Computed values

Calculations on K2NaAu3C6 [C2/m] with rSCAN yield a computed band gap of 1.9 eV.
Calculations on SnSi5N8 [Pm] with PBEsol yield a formation energy of -0.9 eV/atom.
With PBEsol, we obtain for AgPt3 [Pmmm] (remark: without LO-TO splitting) a highest zone-center phonon of 195 cm-1.
With PBEsol, we obtain for TlZrS2Cl [P21/m] (remark: doubtful) a mean electronic relative permittivity of 7.628 and a long-wavelength refractive index (mean over directions) of 2.762.
With PBEsol, we obtain for V2Co3 [I4/mmm] (at 16 GPa) (remark: without LO-TO splitting) a highest zone-center phonon of 339 cm-1.
Calculations on AgCu2Sn [Ama2] with PBEsol yield a bulk modulus of 114 GPa.
Calculations on MnAsS4 [C2/m] with LDA (remark: without LO-TO splitting) yield a highest zone-center phonon of 374 cm-1.
With SCAN+rVV10, we obtain for CdSn2I6 [C2/m] a computed band gap of 1.8 eV.
With HISS, we obtain for CuZn2Ga [P4/mmm] a density of states within about 0.2 eV of the Fermi level of 0.197 states/eV per atom.
With r2SCAN, we obtain for SnSiSe4 [I-4] a lowest optical phonon at the zone centre (negative if imaginary) of 56.89 cm⁻¹, a mean lattice thermal conductivity at 300 K of 2.986 W/(m K), a lattice thermal conductivity across the c axis at 300 K of 2.612 W/(m K) and a mean lattice thermal conductivity at 300 K with a single isotope of each element of 3.055 W/(m K).
Calculations on SbF3 [Ama2] (at 2 GPa) with HSE06+D3 yield a computed smallest direct gap of 6.112 eV.
With r2SCAN, we obtain for Sr3CaSiGeO8 [C2] (remark: doubtful) a hole mass (harmonic mean over directions) of 2.269 m_e.
Calculations on TiCu2 [P6/mmm] with SevenNet-l3i5 (machine-learned potential) yield a lowest optical phonon at the zone centre (negative if imaginary) of -46.18 cm⁻¹.
With HSE06, we obtain for YPd [Cmcm] (-1.2% uniaxial strain along [010]) a lowest optical phonon at the zone centre (negative if imaginary) of 91.58 cm⁻¹.
Calculations on B4P3Sb [Amm2] (+0.75% uniaxial strain along [100]) with PBEsol yield an energy relative to the unstrained cell of 0.702 meV/atom and a uniaxial stress, positive in tension of 2.328 GPa.
Calculations on Nb4W2Mo3 [P-3m1] with MACE-MPA-0 (machine-learned potential) yield a formation energy of -0.1 eV/atom.
With PET-OMat-S (machine-learned potential), we obtain for Mg3Hg5S6Se2 [P3m1] a volume of 26 Å³/atom.
With SevenNet-0 (machine-learned potential), we obtain for CoNi2Fe3 [C2/m] an elastic Debye temperature of 358.4 K.
With PET-MAD-S 1.6 (machine-learned potential), we obtain for Ti4Bi2SbAs5 [Pm] a volume of 20 Å³/atom.
With r2SCAN, we obtain for InGa2AlAs4 [Pmm2] (+1.6% biaxial strain in the (001) plane, other dimensions held) an energy relative to the unstrained cell of 5.802 meV/atom and a mean in-plane stress, positive in tension of 2.324 GPa.
Calculations on Gd2CoIr5Pt4 [Immm] with HSE06 (remark: doubtful: the cell isn't fully relaxed) yield a formation energy of -0.6 eV/atom.
Calculations on HfSiO4 [I41/amd] (+1.5% biaxial strain in the (001) plane) with OFR2 yield a volume of 11 Å³/atom. Experiment gives unstrained HfSiO4 (I41/amd) a volume of 10.73 Å³/atom (diffraction).
With PET-OMAD-S (machine-learned potential), we obtain for Cu2InAlTe2Se2 [P1] a shear modulus (Hill average) of 21.90 GPa, a Young's modulus (Hill average) of 58.29 GPa, a Poisson's ratio (Hill average) of 0.331, a longitudinal speed of sound in a polycrystal of 3.936 km/s, a transverse speed of sound in a polycrystal of 1.980 km/s and an elastic Debye temperature of 225.1 K.
Calculations on Ca2IrNiO6 [I4/m] with PBEsol yield a density of 6.557 g/cm³, a mean distance to the nearest neighbour of 2.006 Å, a lattice constant a of 5.169 Å, a lattice constant c of 8.097 Å and a mean distance from the Ca site to its 12 nearest neighbours of 2.700 Å.
Calculations on K3RbSeTe [R3m] with r2SCAN yield a volume of 43 Å³/atom.
With PBEsol on HSE06 bands+SOC, we obtain for Zn2SeTe [R3m] (+3% biaxial strain in the (0001) plane) (remark: doubtful) an electron mobility at 300 K (mean over directions) of 629.4 cm²/(V s), an electron mobility at 300 K (in the strained plane, on average) of 608.6 cm²/(V s), an electron mobility at 300 K (normal to the strained plane) of 670.9 cm²/(V s), a hole mobility at 300 K (mean over directions) of 113.3 cm²/(V s), a hole mobility at 300 K (in the strained plane, on average) of 148.8 cm²/(V s) and a hole mobility at 300 K (normal to the strained plane) of 42.25 cm²/(V s).
Calculations on Ag2PdS2 [Cmc21] with PBEsol yield a volume of 18 Å³/atom.
Calculations on CaYCuSe3 [Cmcm] with PBEsol yield a formation energy of -1.5 eV/atom.
Calculations on HfZrAuAg [P4mm] with GAM yield a resistivity times mean free path, ρλ (in the basal plane) of 13.07 10⁻¹⁶ Ω m² and a resistivity times mean free path, ρλ (along c) of 19.01 10⁻¹⁶ Ω m².
Calculations on stannite Ag2ZnSiS4 with r2SCAN yield an electron effective mass of 0.23 m_e.
With HSEsol, we obtain for HgS [P42/mnm] a computed smallest direct gap of 0.408 eV. As measured, HgS (hexagonal, P3121) has a band gap of 2.0 eV (300 K).
Calculations on AlPSe3 [C2/m] with rVV10 yield an electron effective mass of 0.33 m_e.